Hf₃In₂ in R3̄m, no. 166 by rSCAN → electronic density of states near the Fermi level (within about 0.2 eV) 0.896 states/eV per atom
Ti₇Mn₂ in C2/m, no. 12 by PBEsol → atomic volume 15 Å³/atom
Y2NiZn3 in Pmm2, on the lattice of La2NiZn3 by PBEsol → electronic density of states near the Fermi level (within about 0.2 eV) 0.815 states/eV per atom
delafossite ScCuO₂ in R3̄m, no. 166, +1.5% biaxial strain in the (0001) plane by CHGNet 0.3.0 (machine-learned potential) → atomic volume 13 Å³/atom; vs experimental value: unstrained ScCuO2 (R-3m): volume = 12.75 Å³/atom (diffraction)
In₂Ga₂SSe₃ in Pm, no. 6, -3.6% biaxial strain in the (001) plane, other dimensions held by N12-SX → calculated direct band gap 2.243 eV
body-centered cubic Sr, -0.75% biaxial strain in the (111) plane by r2SCAN → atomic volume 55 Å³/atom; vs experimental value: unstrained Sr (Fm-3m): volume = 56.32 Å³/atom (diffraction)
Ru6Cu2IrCo6 in Cm, -1.6% uniaxial strain along [001] by r2SCAN (remark: not the ground state) → electronic density of states near the Fermi level (within about 0.4 eV) 1.005 states/eV per atom, spin polarization near the Fermi level -10.48 %, highest spin magnetic moment among all atomic sites 2.045 μ_B, strain energy Es 3.695 meV atom⁻¹, uniaxial stress (+ tensile, − compressive) -5.770 GPa
La4AlSiNO8 in P21/c by BLYP → effective mass of electrons 0.80 m_0
LiSc₂BiO₆ in R3, no. 146, -0.75% biaxial strain in the (0001) plane by r2SCAN (remark: doubtful) → hole effective mass (harmonic mean over directions) 1.956 m_0
Ni₂Si in Pnma, no. 62, -1% uniaxial strain along [010] by PET-OMat-S (machine-learned potential) → atomic volume 11 Å³/atom; vs experimental value: unstrained Ni2Si (Pnma): volume = 10.92 Å³/atom (diffraction)
Ta2Ir5RuSi4 in I4/mmm by HSE06 → formation energy -0.8 eV per atom
FeAg₃F₇ in Cmmm, no. 65 by TPSS → calculated energy band gap 0.0 eV
MgAg₂HfSe₄ in I4̄, no. 82 by HSE06 → mass per unit volume 5.521 g/cc, avg. NN distance rNN 2.572 angstrom, a 6.097 angstrom, unit-cell parameter c 11.88 angstrom, avg. NN distance at the Hf site (4 neighbors) 2.524 angstrom
RhCo₃Ni₂Pt₆ in I4/mmm, no. 139 by PBEsol+DMFT → largest screened d-shell local moment in the paramagnetic phase 1.490 μ_B, largest unscreened (instantaneous) d-shell local moment 1.885 μ_B, quasiparticle mass enhancement factor m*/mb 2.612
La4CuO7 in C2/m, at 5 GPa by PBEsol → calculated energy band gap 0.0 eV
VSiP in P4/nmm by SCAN → electronic density of states near the Fermi level (within about 0.2 eV) 0.183 states/eV per atom